DFT results

Lu$_{2}$UO$_{6}$ (space group P2/c) by r²SCAN -> formation energy -3.7 eV/atom
BaBi2O4 (space group C2/m) by HSE06 -> calculated least direct gap 3.73 eV
AgTaN2 (space group I-42d) by r²SCAN -> bulk modulus 120 GPa
Sc8PtIn23 (space group P4/mmm) by r²SCAN -> density 7.49 g/cm³, energy above competing phases 14 meV/atom, cohesive energy 3.34 eV/atom, states at Fermi level 0.35 per eV per atom
Hf4GaN2 (space group Cmcm), (130) surface by r²SCAN (remark: on (130), with the saddle 0.34 eV below the gas) -> barrier to splitting gaseous H2 in r2SCAN 0 eV
Li2Mn3F8 (space group P4332) by r2SCAN+U -> volume 12 Å³/atom
Cs$_{2}$TeO$_{4}$ (space group Pnma) by HSE06 -> calculated band gap 5.0 eV
CaSiTeO6 (space group P312) by HSEsol -> volume 12 Å³/atom
La3RhO6 (space group R-3), (21-31) surface by r²SCAN -> surface energy 1.0 J/m2
Sr3MoO6 (space group R-3), (12-32) surface by r²SCAN -> surface energy 0.9 J/m2
Ca$_{10}$AlTi$_{8}$TaSi$_{10}$O$_{50}$ (space group P$\bar{1}$), V$_{\mathrm{O}}^{0}$ center by r2SCAN+U -> change of the net moment by a vacancy 2 μB
Ag2HgSnSe2S2 (space group C2) by HSE06+D3 -> calculated least direct gap 0.77 eV, calculated band gap with spin-orbit coupling 0.74 eV, density 6.23 g/cm³, energy above competing phases 30 meV/atom
Ca$_{3}$SO$_{6}$ (space group R$\bar{3}$) by r²SCAN -> volume 11 Å³/atom
Ba5CaTa36O96 (space group C2) by HSE06 -> calculated band gap with spin-orbit coupling 3.80 eV
HoGaO3 (space group Pnma), (140) surface by PBEsol -> surface energy 1.5 J/m2
Sc$_{4}$SeS$_{4}$ (space group Cm) by r2SCAN+rVV10 -> formation energy -2.2 eV/atom
PrInS$_{2}$ (space group R$\bar{3}$m) by r2SCAN+rVV10 -> formation energy -1.6 eV/atom
CaNi$_{2}$SiP (100) surface (space group P4/nmm), no spin by r²SCAN -> surface energy 1.4 J/m2
Ca$_{5}$DyFeTi$_{5}$Si$_{6}$O$_{30}$ (space group P1), V$_{\mathrm{O}}^{0}$ center by r2SCAN+U (remark: 4f moments left out) -> change of the net moment by a vacancy -2 μB
KTb$_{2}$CuS$_{4}$ (space group Cmcm) by HSE06 (remark: 4f levels left out) -> calculated least direct gap 2.01 eV, calculated band gap with spin-orbit coupling 1.83 eV
V3Si (space group P42/n), (101) surface by r²SCAN -> work function 4.2 eV [observed: V3Si (A15 (beta-tungsten structure), Pm-3n): work function = 4.4 eV ((001) face, previous measurement quoted)]
La$_{2}$Co (10$\bar{1}$) surface (space group C2/m), no spin by r²SCAN -> work function 2.4 eV
Ag$_{8}$Hg$_{16}$In$_{7}$IrSe$_{32}$ (space group P1) by r2SCAN+rVV10 -> calculated band gap 0.0 eV
CaLa$_{2}$Bi$_{2}$ (space group P4/mbm) by PBEsol -> mean energy of a set of vacancies 1.73 eV
Np$_{2}$Ru$_{3}$Ge (space group R$\bar{3}$m) by r²SCAN -> density 13.41 g/cm³, energy above competing phases -57 meV/atom, cohesive energy 5.73 eV/atom, states at Fermi level 0.96 per eV per atom
Zn$_{2}$BeO$_{3}$ (space group Imm2) by r2SCAN+rVV10 -> electron effective mass 0.32 m_e
Rb2Pb2Te3 (space group Pnma), (100) surface by r2SCAN+rVV10 -> surface energy 0.3 J/m2
Sm2TmSi2 (space group P4/mbm), interstitial H by r²SCAN (remark: 4f moments left out) -> binding energy of one added H atom 0.69 eV, volume that one added H atom takes up -1.6 Å³, change of the cell's net moment with one H atom added -0.51 μB
Mg$_{3}$HfCu$_{8}$ (01$\bar{1}$3) surface (space group P3m1) by r²SCAN -> surface energy 1.6 J/m2
ScAl$_{3}$C$_{3}$ (space group P6$_{3}$/mmc) by r²SCAN -> calculated least direct gap 1.72 eV
L11 NiCu (02$\bar{2}$1) surface by r2SCAN+rVV10 -> work function 4.8 eV
Zr$_{2}$NiGe$_{2}$ (112) surface (space group C2/m), no spin by r²SCAN -> surface energy 1.9 J/m2